Simulation summary

[r2SCAN+rVV10] H/Pt(111) with 7.5 H atoms nm⁻² adsorbed on the originally clean surface, 0.80 nm² surface cell (remark: from a provisional projection; r2SCAN+rVV10's magnetism here may be an artefact): average H–Pt ICOHP of added H bonded to 1 Pt = -3.85 eV, average H–Pt ICOBI of added H atoms coordinated to 1 Pt = 0.64
[HISS] single N-for-O substitution in amorphous-phase Ga2O3, in place of an O atom that was bonded to four Ga atoms at 1.86, 1.94, 2.05 and 2.08 Å (remark: a learned potential made the glass; not checked against measurements, and a related check on crystals missed; a single hole may be bound too weakly; one site in one model): E_CBM - E(+/0) = 1.64 eV, E_CBM - E(0/−) = 2.00 eV, E(+/0) - E_VBM = 3.04 eV, E(0/−) - E_VBM = 2.68 eV
[B3LYP-D4/C-PCM] the first transition state in the aqueous cleavage of the Si-O bond of Si(OSiH3)F2-OSiH3 (a cluster model of SiO2) by water (helped by H2SO4), 3 further explicit waters, etchant at 1 mol/L, its parts already together, associative path; at this point: Si-O forms: interatomic distance r(Si-O) for the bond to the departing group = 1.611 Å, magnitude of the unstable-mode frequency = 144 cm^-1, length of the partially formed Si-O bond = 2.272 Å, angle between the forming bond and the leaving-group bond = 81 degrees
[PBEsol on HSE06 geometries] GaN, F_i-V_Ga pair, charge +1, spin 3/2, about C3v symmetry, nucleus: Ga with 4 N at 1.92 to 1.94 Å, 1.92 Å from the atom with the most spin, mean of 6 alike (remark: a state with opposed spins is lower; the ground state is unsure; the isotropic part lacks core polarization): A_iso(⁶⁹Ga) = -31.6 MHz, dipolar hyperfine coupling T(⁶⁹Ga) (A∥ = A_iso + 2T) = 0.69 MHz
[PBE0-D3(BJ)/SMD//B3LYP-D4] OH⁻-mediated Si–Ge bond scission in the SiGe model cluster Si(SiH3)2(OH)-GeH3 in water, 1 M etchant, +3 explicit H2O, direct reaction, no adduct formed (remark: this method missed its lab check; ωB97M-V's barriers for Ge and SiGe are far above those from measured etch rates): activation free energy at 25 °C (largest rise from the reactants or any earlier minimum) = 64.4 kJ mol⁻¹, log₁₀(k_TST/s⁻¹) per bond (25 °C, [etchant] = 1 M) = 1.5
[HSE06-D3(BJ)//r2SCAN+rVV10] Si(001)-(2×1), otherwise clean, 1 subsurface Ge atom under the site, reaction BH2* → BH* + H* (decomposition of an adsorbed fragment; the group's H moves to a surface Si atom that is three or more bonds from its site, and its B atom bonds to a surface Si atom that is two bonds from its site) at the two atoms of one dimer (Si-BH2 and Si-H), 2.36 nm² surface cell (remark: r2SCAN+rVV10 missed its lab check on barriers; a spin crossing wasn't calculated; a structure isn't fully relaxed; the path was followed in a higher electronic state; the surface rearranged as it relaxed): activation energy barrier (Ea) = 2.13 eV, backward reaction barrier = 2.58 eV
[DFT (PBEsol)] L10 PtZn (P4/mmm): a-axis lattice constant = 2.835 Å, c lattice constant = 3.473 Å; vs measured: a = 2.864, c = 3.51 Å (diffraction)
[HISS] Si, Tc_i defect, total magnetic moment 0 μB for q = +1 and 1 μB for q = 0 (remark: such values missed their lab check): vertical luminescence energy for conduction-band electron capture, initial defect charge +1 = 0.59 eV, E_opt (vertical), electron photoionization to the conduction band from charge 0 = 0.63 eV, vertical emission energy for radiative capture of a hole by the defect in charge state 0 = 0.79 eV, vertical valence-band-to-defect transition energy, initial charge +1 = 0.83 eV
[optB88-vdW//r2SCAN+rVV10] clean Ru(0001), reaction [C4H10O3P]H* + HfI4 → [C4H10O3P]HfI3* + HI at a full inhibitor layer of butylphosphonic acid (bound by BuPO3H2 → PC4H10O3* + ½ H2; 5.7 per nm²), 1.57 nm² supercell (remark: not checked against measurements; from a constrained structure, not a true saddle; the reference layer relaxed to a lower form): ETS − E(separated reactants) = 3.42 eV, energy barrier with respect to the adsorbed state = 4.14 eV
[r2SCAN+rVV10] clean TiN(100) slab, C atom (bonded to 3 H and Ga; one of 2 alike) of intact adsorbed GaMe3, coverage = 0.86/nm2: minimum bond distance r_min(C–H) = 1.09 Å, maximum bond distance r_max(C–H) = 1.10 Å, bond length d(C-Ga) = 1.99 Å, height above the topmost non-hydrogen atom of the adsorbate-free surface = 2.9 Å
[harmonic transition-state theory on rev-vdW-DF2] the reaction Mo(NH2)Cl4* → MoCl4* + NH2* on Mo/N-terminated β-Mo2N(001) (remark: this method missed its lab check on barriers): log10 of the forward rate constant in s⁻¹ at 200 °C = 4.1, log10 of the forward rate constant in s⁻¹ at 300 °C = 5.7, log10 of the forward rate constant in s⁻¹ at 400 °C = 6.8, log10 kb (s⁻¹ per site, unit coverages) at 300 °C = 3.4
[HSE06 hybrid DFT] an adatom of Ti on free-standing monolayer h-BN (remark: such sites, shapes and spins missed their lab check): total spin moment, charge state 0 = 4 μB, dNN(Ti–N), q = 0 = 2.48 Å, atomic charge of Ti by Bader partitioning, total charge 0 = 0.34 e, total spin moment, charge state -1 = 3 μB, dNN(Ti–B), q = -1 = 2.56 Å, atomic charge of Ti by Bader partitioning, total charge -1 = -0.09 e
[r2SCAN-D4//ωB97X-D3(BJ)] the gas-phase dissociative electron attachment e⁻ + RuCpEt(CO)2 → RuEt(CO)2 + Cp⁻ (remark: not checked against measurements): minimum energy thermochemically required for the reaction at 0 K = 1.94 eV
[HSE06 hybrid DFT] V_O + H near the interface of a-Al2O3 on a-InGa3Zn2O8, 2.0 Å deep in a-Al2O3, measured from interface 1 (remark: one site in one model; shallow levels aren't counted; the passivant doesn't stay bonded at the defect; includes a wider rearrangement of the stack): lowest-formation-energy charge state across the whole amorphous InGa3Zn2O8 band gap = 3 e
[rev-vdW-DF2] clean Cu(111), ordered monolayer of the phosphonic acid C12H27O3P (R-PO(OH)2 → RPO3* + H2, R = dodecyl), grafting density 4.55 molecules/nm², 1 per simulation cell (remark: this kind of calculation missed its lab check; such changes were mostly too negative): ΔWF upon coating = -1.17 eV
[rev-vdW-DF2] Bi6 cluster adsorbed on monolayer WSe2, before reaction with the surface (remark: the same calculation in r2SCAN+rVV10 missed its lab check): energy of the heaped or upright form less the flat-lying form = -1.91 eV
[HISS] defect complex V_O + 2 H near the heterointerface of an amorphous Al2O3 film on amorphous SiO2, 1.2 Å deep in a-Al2O3, measured from interface 1 (remark: one site in one model; a nearby site is lower; a lower state of another sort isn't counted; includes a wider rearrangement of the stack; a lower structure may be missing; not checked against measurements): binding energy against dissociation into 2 free H atoms (positive = bound), with charge +2 conserved = 5.09 eV, binding energy against dissociation into 2 free H atoms (positive = bound), at EF = EV + Eg/2 of amorphous Al2O3 = 5.09 eV
[r2SCAN-D4//PBE0-D3(BJ)] gas-phase reaction TiCp(OMe)3 + H2 → TiH(OMe)3 + CpH (remark: not checked against measurements): reaction enthalpy at 298 K = 147.3 kJ mol⁻¹
[r2SCAN+rVV10] amorphous SiO2 with 4.1 OH per nm², etch step (*O)2SiF2 + CHF3(g) → (*O)SiF3 + *OCHF2 (CHF3 breaking the Si-O back bond; once the site has reacted with 1 HF), at the Si that starts bonded to F at 1.57, F at 1.58, O at 1.60 and O at 1.61 Å, whose 1.61 Å bond breaks, 1.45 nm² cell (remark: this method missed its lab check on barriers; one patch of a glass that a learned potential made; one site of one small amorphous model; the saddle may be that of another motion; the surface is metastable, as it has a lower form): reaction barrier measured from the adsorbed initial state = 2.35 eV, relative TS energy (separated reactants = 0) = 1.94 eV, ΔE‡_rev = 2.36 eV, overall barrier height (largest energy of any state relative to any preceding state) = 2.35 eV
[HSE06 + a hydrogenic model with r2SCAN's band mass] zinc-blende InP (F-43m), interstitial K (remark: a lower state may be missing; this method missed its lab check): E(+/0) - E_VBM = 1.42 eV, E_CBM - E(+/0) = 0.00 eV
[r2SCAN meta-GGA] the Al-terminated θ-CuAl2(110) / 7 atomic planes of N-terminated rock-salt TiN(111) / Al-terminated θ-CuAl2(110) junction, listed from the bottom up, matched at 7:19:7 surface cells, strained by up to 1.8%, each crystal's close-packed rows turned from the last one's by 10° then 10° (remark: an idealized interface; a layer is distorted or partly rebuilt; a lower structure may exist): vertical distance between the facing atomic planes of TiN and the CuAl2 below it = 1.04 Å, smallest aluminum-nitrogen distance between the lower CuAl2 and the TiN = 1.87 Å, smallest aluminum-titanium distance between the lower CuAl2 and the TiN = 2.77 Å, smallest copper-nitrogen distance between the lower CuAl2 and the TiN = 2.01 Å, smallest copper-titanium distance between the lower CuAl2 and the TiN = 2.85 Å
[B3LYP-D4/C-PCM] transition state in the aqueous cleavage of the Hf-O bond of Hf(OH)3-OHf(OH)3 (a cluster model of HfO2) by water (helped by NH3), 3 further explicit waters, etchant at 1 mol/L, hydrolysis; at this point: Hf-O breaks: interatomic distance r(Hf-O) for the bond to the departing group = 3.063 Å, magnitude of the unstable-mode frequency = 98 cm^-1
[PBE0-D3(BJ)//ωB97X-D3(BJ)] gaseous LaCl, name: lanthanum monochloride (remark: not checked against measurements): vertical detachment energy of the anion = 1.00 eV
[LAK on r2SCAN geometries] amorphous indium zinc oxide with an atomic In:Zn ratio of 5:1, In atom (bonded to 6 O; 2.54 Å from the defect) (the higher in coupling of 2 such) at interstitial H (charge +1; as a hydroxyl; nearest metals Zn at 2.2 Å, In at 2.5 Å, In at 2.5 Å, Zn at 2.7 Å and In at 2.8 Å) (remark: such values missed their lab check, which had only other elements; a learned potential made the glass): C_Q (e²qQ/h) of ¹¹⁵In = 166 MHz